Simulation summary

| formula | symmetry | theory | result | measured |
|---|---|---|---|---|
| Mo₅B₃ | I4/mcm, tetragonal | PBE | density 8.97 g/cm³; cohesive energy 6.65 eV/atom; states at Fermi level 0.52 per eV per atom | - |
| NaFePd₂O₆ | P2₁/m, monoclinic | r2SCAN+U | calculated least direct gap 0.75 eV | - |
| CsAlI₄ | P6₂22, hexagonal | PBE | density 2.63 g/cm³; energy above competing phases 16 meV/atom; cohesive energy 2.60 eV/atom | - |
| La₂Ti₃Si₂O₁₃ | P1, triclinic | r2SCAN | volume 12 Å³ per atom | - |
| BeCrO₄ | I-4, tetragonal | r2SCAN+U | density 2.34 g/cm³; energy above competing phases 16 meV/atom | - |
| Sr₃V₂H₂O₅ | Immm, orthorhombic | r2SCAN | density 5.04 g/cm³; energy above competing phases -2 meV/atom; cohesive energy 5.21 eV/atom | - |
| CsNbN2 | I-42d | HSE06 | calculated band gap 2.7 eV | - |
| C₂H₂O₄ | P2₁/c, monoclinic | r2SCAN+D4 | formation energy -1.1 eV per atom | formation enthalpy -827.5 kJ/mol (powder, 298.15 K, solution calorimetry) |
| CrOCl₂ | Immm, orthorhombic | r2SCAN+U | density 3.08 g/cm³; energy above competing phases 108 meV/atom; states at Fermi level 0.15 per eV per atom | - |
| LaPt₂Tl | P6₃/mmc, hexagonal | r2SCAN | density 13.55 g/cm³; energy above competing phases 73 meV/atom; cohesive energy 5.16 eV/atom; states at Fermi level 0.44 per eV per atom | - |
| orthorhombic YMnO₃ | - | PBE+U | density 5.43 g/cm³ | YMnO3 (hexagonal, P63cm): density 5.14 g/cm³ (single crystal) |
| BaCu2Se2 | Pnma | r2SCAN | density 6.47 g/cm³; energy above competing phases 1 meV/atom; cohesive energy 4.03 eV/atom | - |
| W2Ni3B | P63/mmc | r2SCAN | bulk modulus 299 GPa | - |
| rhombohedral GeSe | - | r2SCAN+rVV10 | density 5.49 g/cm³; energy above competing phases 53 meV/atom; cohesive energy 3.57 eV/atom | GeSe (Pnma): cohesive energy 642 kJ/mol, or 3.33 eV per atom (heats of formation); GeSe (orthorhombic, Pnma): density 5.6 g/cm³ (298 K) |
| BaBe₂Si₂O₇ | C2, monoclinic | r2SCAN | density 3.98 g/cm³; energy above competing phases 6 meV/atom; cohesive energy 6.39 eV/atom | BaBe2Si2O7 (barylite): density 4.027 g/cm³ |
| Gd₃Pd₆Si₄ | Cmmm, orthorhombic | r2SCAN | bulk modulus 128 GPa | - |